Computed values

Measurements on MnMoO4 (C2/m) find a volume of 14.23 Å³/atom (diffraction).
Task: estimate the DFT (PBE) result for MnMoO4 in F-43m.
Answer: mean atomic volume 27 Å3/atom

Q: What does r²SCAN+U give for MnPd3O4 in #65?
A: The mean atomic volume is 13 Å3/atom.

Q: What does r²SCAN+U give for Na2CoAlO4 in C2/m?
A: The mean atomic volume is 9 Å3/atom.

When BaZnSi (P63/mmc) is measured, the volume is 26.90 Å³/atom (diffraction).
Task: estimate the DFT (r2SCAN) result for BaZnSi in #194.
Answer: mean atomic volume 27 Å3/atom